Calculated properties

We ran DFT-LDA on IrPdIn (space group C2/m) (remark: doubtful: it includes the strain energy of another functional's geometry) and found that its ΔEf is -0.08 eV per atom.

When AuAg2Sn (space group P4/mmm) is calculated with HSE, the compression modulus is 88 GPa.

When hexagonal close-packed titanium (+1.5% shear strain between [11-20] and [1-100]) is calculated with r²SCAN (remark: doubtful: differences from other cells or methods may come from unequal k-meshes, smearings or other settings; without LO-TO splitting), the ω_max(Γ) is 171 cm⁻¹.

We ran revM11 on Mg5ZnO6 (space group P-3m1) and found that its computed electronic band gap is 11.49 eV.

When TeP₂O₆F₂ (space group #147) is calculated with HSE06+D3 (remark: doubtful: two programs disagree under rVV10), the unit cell dimension c is 6.812 Å.

When PdLi₂Sb (space group #216) is calculated with GGA-PBEsol (remark: without LO-TO splitting), the ω_max(Γ) is 368 cm⁻¹.

When SrSi₂ (strontium disilicide) (space group #164) is calculated with TM, the cell volume per atom is 22.7 Å³/atom. In experiments on SrSi2 (P4332), the volume is 23.04 Å³/atom (diffraction).

We ran TPSSh on AgLi₂NaI₄ (space group #121) (-4.5% uniaxial strain along [110]) and found that its computed electronic band gap is 4.02 eV.

When MoZnSe₄ (space group #13) is calculated with GGA-PBEsol, the ΔEf is -0.22 eV per atom.

When Nb2RuCu (space group P4/mmm) is calculated with GGA-PBEsol, the lowest optical-branch frequency at the BZ center (negative for an imaginary mode) is 136.2 cm⁻¹.

When wurtzite beryllium selenide is calculated with DFT-LDA, the computed electronic band gap is 3.93 eV. Measurements on BeSe (adamantine, F-43m) find a band gap of 4.3 eV (300 K).

When HfTa₂C₃ (space group #71) (on the lattice of Ta2TiC3) is calculated with rSCAN, the N(E) within ~0.2 eV of EF is 0.247 states/eV per atom.